Calculated properties

PBEsol predicts that the neutral tin vacancy (site 3 of 3) in monoclinic ordered Sn₀.₃Ge₀.₁Si₀.₆ [#8] (cell size N_atoms = 30) has a mean outward relaxation of the nearest neighbours around the defect of -0.744 Å and a maximum host-atom displacement of 2.342 Å. r2SCAN+SOC gives silver-site gold (next to 3 Ga and 6 Sc) in trigonal ScAgGa [#157] (1-in-9 replacement) a density of states N(E) averaged over approximately E_F ± 0.4 eV of 0.414 states/eV per atom. r2SCAN gives rhombohedral Pd₃Tl₂Se₂ [#166] a length of lattice vector a of 5.848 Å and a lattice parameter c of 15.09 Å. In experiments on it, a = 5.774, c = 14.781 Å (diffraction). r2SCAN+D3(BJ)-ATM+SOC gives the tetragonal Mg₂HfZn₃(101) surface [#123] (12.0 Å slab) a density of states N(E) averaged over approximately E_F ± 0.2 eV of 0.491 states/eV per atom. PBEsol gives scandium-site yttrium in tetragonal Sc₂MnS₄ [#141] (1-in-8 replacement) (remark: not the ground state) a net spin magnetisation per cell of 20 Bohr magnetons and a max. atomic spin moment m_s of 4.111 Bohr magnetons. r2SCAN gives a neutral N vacancy (site 3 of 4) in Hf3Si3N8 [C2] (28-atom cell) a net spin magnetisation per cell of 0.999 Bohr magnetons and a max. atomic spin moment m_s of 0.302 Bohr magnetons. PBEsol predicts that a neutral phosphorus interstitial in rhombohedral Sr₂Pt₆BP [#166] (cell size N_atoms = 30) has a density of states N(E) averaged over approximately E_F ± 0.4 eV of 0.368 states/eV per atom. HISS predicts that the (0001) surface of Sc4Rh2Ga [R-3m] (7.3 Å film) has a density of states N(E) averaged over approximately E_F ± 0.2 eV of 0.251 states/eV per atom. HSE06 gives a neutral aluminum-on-rhodium antisite defect in tetragonal BaRhAl₆ [#123] (cell size N_atoms = 32) a density of states N(E) averaged over approximately E_F ± 0.4 eV of 0.270 states/eV per atom. EV93 gives the neutral germanium vacancy (site 2 of 7) in monoclinic ordered Ge₀.₇Si₀.₃ [#8] (cell size N_atoms = 30) a calculated E_LUMO − E_HOMO of 0.000 eV. r2SCAN gives a neutral zinc-on-silicon antisite defect in tetragonal BaZn₂GeSi [#107] (25 atoms per supercell, pure elements as reference) a formation enthalpy of 0.2 eV. PBEsol predicts that the monoclinic Ba₄AgGe(001) surface [#15] (6.2 Å slab) has an electron work function of 2.3 eV. HSE06 gives strontium-site cerium in cubic perovskite strontium metasilicate (1-in-8 replacement) a calculated E_LUMO − E_HOMO of 0.000 eV. LDA gives the monoclinic LaY₅Sb₆(010) surface [#12] (19.6 Å slab) a density of states N(E) averaged over approximately E_F ± 0.2 eV of 0.250 states/eV per atom. r2SCAN gives neutral oxygen at an interstitial site in monoclinic In₃Al₃As₄Sb₂ [#8] (cell size N_atoms = 36) a maximum host-atom displacement of 0.480 Å. HSE06 gives a free-standing 2D crystal of CuC₄N₂H₄Cl₂ an E_vac − E_CBM of 3.8 eV. PBEsol predicts that PdSbF6 [Fm-3m] has a density of states N(E) averaged over approximately E_F ± 0.4 eV of 0.372 states/eV per atom. HSE06 predicts that monoclinic Ni₂GaP [#14] has a density of states N(E) averaged over approximately E_F ± 0.4 eV of 0.221 states/eV per atom. HSE12 gives aluminum-site cobalt in orthorhombic Y₃AlO₆ [#36] (1-in-4 replacement) a calculated maximum bandgap in the neighbourhood of the Fermi energy of 4.214 eV, a calculated E_LUMO − E_HOMO of 4.214 eV, a net spin magnetisation per cell of 4 Bohr magnetons and a max. atomic spin moment m_s of 3.019 Bohr magnetons. HSE12s predicts that monoclinic Ta₄BiS₇ [#8] (intermediate pair) has a density of states N(E) averaged over approximately E_F ± 0.4 eV of 0.417 states/eV per atom. r2SCAN predicts that a neutral O interstitial in Y6In2O [Fm-3m] (36-atom cell, from the pure elements) has a formation enthalpy of -6.9 eV. HSE06 predicts that a neutral palladium-on-tantalum antisite defect in tetragonal TaPd₉Zn₂ [#123] (48 atoms per supercell, pure elements as reference) (remark: doubtful: it includes the strain energy of another functional's geometry) has a formation enthalpy of 3.0 eV. r2SCAN predicts that I substituting for Se (next to 1 Ag, 2 Ga and 1 Mg) in MgAgGaSe3 [Cm] (5.56% I) has a length of lattice vector a of 13.75 Å, a b-axis length of 4.240 Å, a lattice parameter c of 5.955 Å, an average bond length at the dopant site (4 nearest neighbors) of 2.931 Å and a lattice volume change on a per-atom basis of 2.717 %. r2SCAN gives the trigonal ordered Mg₀.₅Cd₀.₂₅Hg₀.₂₅Te(112̄0) surface [#156] (9.2 Å slab) a calculated lowest direct bandgap of 1.985 eV. PBEsol gives gallium-site mercury (next to 1 As and 3 P) in hexagonal Ga₃P₂As [#186] (1-in-24 replacement) (remark: doubtful: the moment doesn't fit the electron count, so bands are partly filled on this k-mesh) a net spin magnetisation per cell of 0.549 Bohr magnetons and a max. atomic spin moment m_s of 0.056 Bohr magnetons. HISS predicts that orthorhombic TiTa₅W₆ [#71] has a calculated electronic band gap of 0.0 eV. PBEsol predicts that magnesium-site lead (6-fold site) in hexagonal SrMg₅ [#191] (3.33% Pb substitution) has a density of states N(E) averaged over approximately E_F ± 0.4 eV of 0.544 states/eV per atom. LDA gives a neutral La-on-Ca antisite in CaLa3Se4 [Pm-3m] (32-atom cell, from the pure elements) a formation enthalpy of -0.1 eV. rVV10 predicts that a free-standing 2D crystal of orthorhombic ordered SnS₁.₅Te₀.₅ [#26] (1-layer) has an energy of cleavage of 0.3 J/m^2. r2SCAN+D4+SOC predicts that Fr4HgAsP [P21/m] (remark: doubtful: it includes the strain energy of another functional's geometry) has an enthalpy of mixing ΔH_mix from the R3̄m end members Fr₄HgP₂ and Fr₄HgAs₂ of 0.344 meV atom⁻¹. r2SCAN gives the neutral titanium vacancy in tetragonal Ti₂VO₆ [#136] (cell size N_atoms = 36) a net spin magnetisation per cell of 0.000 Bohr magnetons and a max. atomic spin moment m_s of 0.000 Bohr magnetons. HSE06 predicts that tetragonal Rb₂TiBrI₅ [#107] has a length of lattice vector a of 8.172 Å and a lattice parameter c of 11.21 Å.